{"formula": "Cs2RbInI4", "sg": "P2/m", "case": "magnesium-on-indium substitution (MgIn), site fraction 1/4", "xc": "HSE", "a-axis lattice constant [Å]": 9.167, "length of lattice vector b [Å]": 5.303, "unit-cell edge length c [Å]": 9.206, "avg. dopant–NN distance (6 neighbors) [Å]": 3.484, "relative variation of the volume per atom [%]": -1.046}
{"formula": "Ba2IrCuO6", "sg": "Fm-3m", "xc": "r²SCAN", "a-axis lattice constant [Å]": 8.066}
{"formula": "V5S8", "sg": "C2/m", "xc": "r²SCAN", "a-axis lattice constant [Å]": 11.36, "length of lattice vector b [Å]": 6.684, "unit-cell edge length c [Å]": 8.005, "lab value": "b = 6.65 Å (powder X-ray diffraction, on the paper's own axes)"}
{"formula": "Co3Ni2Cu3", "sg": "R3m", "xc": "r²SCAN", "a-axis lattice constant [Å]": 2.477, "unit-cell edge length c [Å]": 49.44}
{"formula": "TiCoAl4", "case": "film with its surfaces parallel to the (010) planes, thickness ≈ 10 Å, indices referred to the ordered cell", "xc": "GGA-PBEsol", "a-axis lattice constant [Å]": 3.812, "length of lattice vector b [Å]": 11.39, "average distance from each atom to its closest neighbor [Å]": 2.512, "geometric thickness (center to center of the outermost atoms) [Å]": 8.131}
{"formula": "Cs2TiF4Cl2", "sg": "C2/m", "xc": "GGA-PBEsol", "a-axis lattice constant [Å]": 11.25, "length of lattice vector b [Å]": 6.851, "unit-cell edge length c [Å]": 7.158, "D_calc [g/cm³]": 3.209, "average distance from each atom to its closest neighbor [Å]": 2.247, "β (conventional cell) [°]": 120.2}
{"formula": "In4Ga4P7As", "sg": "Cm", "case": "lead-on-indium substitution (PbIn) (site 1 of 4), site fraction 1/12", "xc": "r²SCAN", "a-axis lattice constant [Å]": 13.51, "length of lattice vector b [Å]": 4.047, "unit-cell edge length c [Å]": 13.99, "avg. dopant–NN distance (4 neighbors) [Å]": 2.651, "relative variation of the volume per atom [%]": 1.117}
{"formula": "dicalcium plumbide", "sg": "Pnma", "xc": "GGA-PBEsol", "a-axis lattice constant [Å]": 7.361, "length of lattice vector b [Å]": 5.258, "unit-cell edge length c [Å]": 9.536, "lab value": "a = 8.072, b = 5.1, c = 9.647 Å (cell quoted from ICSD entry 58920, on the paper's own axes)"}